{"formula": "BaSr2Sc2O6", "sg": "I4/mmm", "xc": "HSE06", "V/N [A^3/atom]": 15.7}
{"formula": "Mn5Co6Si", "sg": "Immm", "xc": "MACE-MPA-0 (machine-learned potential)", "V/N [A^3/atom]": 11.6}
{"formula": "La3RuSn", "sg": "Pm-3m", "xc": "SOGGA", "V/N [A^3/atom]": 30.5}
{"formula": "C14H4Te12", "sg": "P-1", "case": "P = 4.5 GPa", "xc": "HSE06+D3(BJ)", "V/N [A^3/atom]": 16.6}
{"formula": "ordered Ge5Sn1.5Si0.5C", "sg": "Cm", "case": "+1.2% uniaxial strain parallel to [010]", "xc": "r2SCAN", "V/N [A^3/atom]": 21.7}
{"formula": "PuGe2", "sg": "C2/c", "case": "+0.75% uniaxial strain parallel to [001]", "xc": "r2SCAN", "V/N [A^3/atom]": 21.9, "experiment": "unstrained PuGe2 (I41/amd): volume 19.36 Å³/atom (diffraction)"}
{"formula": "PtSeO4", "sg": "Cmcm", "case": "at 5 GPa", "xc": "PBEsol", "V/N [A^3/atom]": 11.2}
{"formula": "RuIn3", "sg": "P42/mnm", "case": "+0.5% uniaxial strain parallel to [100]", "xc": "PET-MAD-S 1.6 (machine-learned potential)", "V/N [A^3/atom]": 22.3}
{"formula": "Os3Ge", "sg": "P63/mmc", "xc": "PBEsol", "V/N [A^3/atom]": 14.1}
{"formula": "C2H3P", "sg": "Cmc21", "xc": "vdW-DF-C09", "V/N [A^3/atom]": 12.3}
{"formula": "Sr2IrO4", "sg": "P4/mmm", "case": "-3% biaxial strain in the (100) plane", "xc": "MACE-MPA-0 (machine-learned potential)", "V/N [A^3/atom]": 16.0, "experiment": "unstrained Sr2IrO4 (I41/acd): volume 13.89 Å³/atom (diffraction)"}
{"formula": "cubic titanium monoxide", "xc": "mBEEF", "V/N [A^3/atom]": 9.8, "experiment": "volume 9.11 Å³/atom (diffraction)"}